Computed values

1. triclinic C₅H₉NO₆S (space group P1̄), +1.5% axial strain in the [001] direction: PET-OMAD-S+D3(BJ) (machine-learned potential) energy relative to the unstrained structure 0.187 meV/atom, σ_uniaxial (tensile > 0) 0.397 GPa
2. tetragonal PtGdPO (space group P4/nmm): DFT (PBEsol) mass density 10.34 g/cc, mean nearest-neighbour distance 2.342 Å, unit-cell parameter a 4.077 Å, unit-cell parameter c 7.715 Å, ⟨dNN⟩ (Gd site, 4-fold coordination) 2.291 Å
3. monoclinic C₆H₈N₂O₃ (space group C2/c): rVV10 CBM effective mass 3.23 m₀
4. Na2TiF6 (space group P-31m): r2SCAN meta-GGA average volume per atom 12.8 A^3/atom [expt.: Na2TiF6 (P-3m1): volume 13.93 Å³/atom (diffraction)]
5. monoclinic InZn₂Au₈ (space group C2/m): HSE06 hybrid DFT average volume per atom 17.3 A^3/atom
6. BaLi2O2 (space group I41/amd): MACE-MPA-0 (machine-learned potential) incompressibility 56 GPa
7. Hf2MnNi2 (space group Immm): SCAN (remark: doubtful: it includes the strain energy of another functional's geometry) enthalpy of formation -0.40 eV atom⁻¹
8. Mn2Pt3Pd3 (space group P1), on the lattice of Mn2Pt3Ni3: DFT (PBEsol) electronic density of states near the Fermi level (within about 0.4 eV) 0.852 states/eV per atom, highest spin moment of any atom 3.007 μ_B
9. tetragonal GaInSe₂ (space group P4₂/m): DFT (PBEsol) enthalpy of formation -0.32 eV atom⁻¹
10. rhombohedral Hg₄MgSeTe₄ (space group R3m): HSE06 hybrid DFT computed E_gap 0.00 eV
11. rhombohedral Al₃GaHf₂ (space group R3̄m): DFT (PBEsol) computed E_gap 0.00 eV
12. tetragonal Fe₂Ba₂OSe₂F₂ (space group I4/mmm): r2SCAN meta-GGA polycrystalline transverse sound velocity 2.493 km/s, Debye characteristic temperature from elastic data 309.5 K
13. scheelite-type VScO₄, under biaxial strain of +1% in the (001) plane: DFT (PBEsol) average volume per atom 10.4 A^3/atom [expt.: unstrained VScO4 (I41/amd): volume 11.79 Å³/atom (296 K, diffraction)]
14. InAlB2P4 (space group P3m1): PET-MAD-S 1.6 (machine-learned potential) lowest zone-center optical phonon frequency (negative if imaginary) 52.83 1/cm
15. trigonal MoTa₃N₂ (space group P3̄m1), P3̄m1 site ordering, fraction of unlike pairs = 12%: DFT (PBEsol) computed E_gap 0.00 eV
16. monoclinic AlSbSe₄ (space group P2/m): v2-sregTM electronic density of states near the Fermi level (within about 0.2 eV) 0.384 states/eV per atom
17. B1 AlN, -1% axial strain in the [110] direction: DFT-LDA average volume per atom 8.0 A^3/atom [expt.: unstrained AlN (P63mc): volume 10.43 Å³/atom (diffraction)]
18. cubic Ru₇Rh (space group Fm3̄m): MS0 computed E_gap 0.00 eV
19. Hg2Be2S3Te (space group Cm): DFT (PBEsol) median photon energy of the optical transitions 4.594 eV
20. Cr2HfTaC2N2 (space group C2/m): SevenNet-0 (machine-learned potential) lowest zone-center optical phonon frequency (negative if imaginary) -99.16 1/cm
21. rhombohedral Sr₂AsCl (space group R3̄m): DFT-LDA lowest zone-center optical phonon frequency (negative if imaginary) 110.3 1/cm
22. Zr3Rh2Cu (space group P4/mmm): SevenNet-0 (machine-learned potential) (remark: without LO-TO splitting) highest phonon wavenumber at q = 0 (without LO–TO splitting) 145 1/cm
23. Sr3Pb5O8 (space group I4mm), on the lattice of Ba3Pb5O8: r2SCAN meta-GGA harmonic mean of the directional hole effective masses 2.251 m₀, median photon energy of the optical transitions 5.354 eV
24. YNi2Ga (space group P63/mmc), -4.5% biaxial strain in the (0001) plane, other dimensions held: DFT (PBEsol) electronic density of states near the Fermi level (within about 0.2 eV) 0.561 states/eV per atom, energy relative to the unstrained structure 71.50 meV/atom, mean biaxial stress (tension positive) -17.26 GPa